{"compound": "RuOI2", "space_group": "Immm", "method": "vdW-DF3-opt2", "average DOS within approximately ±0.2 eV of the Fermi level [states/eV per atom]": 0.489, "⟨v_F⟩ [10⁵ m/s]": 5.154}
{"compound": "tetragonal ordered PbSe0.5Te0.5", "space_group": "P4/nmm, tetragonal", "system": "under biaxial strain of +2.4% in the (001) plane, other dimensions fixed", "method": "r2SCAN meta-GGA", "remark": "doubtful", "E_strained − E_unstrained [meV/atom]": 13.64}
{"compound": "Na2AlInH8", "space_group": "Amm2", "method": "PET-OMat-S (machine-learned potential)", "modulus of rigidity (Hill average) [GPa]": 5.88, "VRH Young's modulus [GPa]": 15.08, "largest normal-mode wavenumber at the simulation cell's Brillouin-zone center [1/cm]": 1783, "mixing energy relative to NaInH4 and NaAlH4 in the Cmcm structure [meV/atom]": 2.672, "Poisson's ratio (Hill)": 0.282, "longitudinal wave velocity of the polycrystalline aggregate [km/s]": 3.223}
{"compound": "Sr2SnO4", "space_group": "Pbam", "method": "r2SCAN meta-GGA", "⟨ε_∞⟩": 3.684, "long-wavelength index of refraction (isotropic average)": 1.919}
{"compound": "cubic VOs", "space_group": "Pm-3m, cubic", "method": "r2SCAN meta-GGA", "formation energy per atom [eV per atom]": -0.3}
{"compound": "tetragonal Cd3SnS4", "space_group": "P4/mmm, tetragonal", "method": "rSCAN", "average DOS within approximately ±0.2 eV of the Fermi level [states/eV per atom]": 0.099}
{"compound": "tetragonal BaZn4Ge2Si", "space_group": "P4/mmm, tetragonal", "method": "r2SCAN meta-GGA", "formation energy per atom [eV per atom]": -0.2}
{"compound": "wurtzite CdS", "space_group": "P63mc", "system": "-2.25% uniaxial strain along [1-100]", "method": "Stillinger-Weber (force field)", "remark": "without LO-TO splitting", "highest phonon wavenumber at q = 0 (without LO–TO splitting) [1/cm]": 388, "measured": "CdS (F-43m): highest zone-centre phonon 246 cm⁻¹ (film, 4.1 nm, 100 K, in situ resonant Raman)"}
{"compound": "tetragonal ordered SnS0.75Se0.25", "space_group": "P4/mmm, tetragonal", "method": "DFT (PBEsol)", "modulus of rigidity (Hill average) [GPa]": 32.77, "VRH Young's modulus [GPa]": 83.23, "elastic stiffness coefficient c11 [GPa]": 103.2, "elastic stiffness coefficient c12 [GPa]": 67.09, "elastic stiffness coefficient c13 [GPa]": 13.06, "elastic stiffness coefficient c33 [GPa]": 150.1}
{"compound": "monoclinic HfSe2Br2", "space_group": "C2/m, monoclinic", "method": "BEEF-vdW", "remark": "without LO-TO splitting", "highest phonon wavenumber at q = 0 (without LO–TO splitting) [1/cm]": 305}
{"compound": "Mg2Hg3S5", "space_group": "R-3m", "method": "r2SCAN meta-GGA", "remark": "without LO-TO splitting", "highest phonon wavenumber at q = 0 (without LO–TO splitting) [1/cm]": 343}
{"compound": "monoclinic InScGaY2N5", "space_group": "Cm, monoclinic", "method": "GW (G0W0@r²SCAN)", "calculated electronic band gap [eV]": 2.3}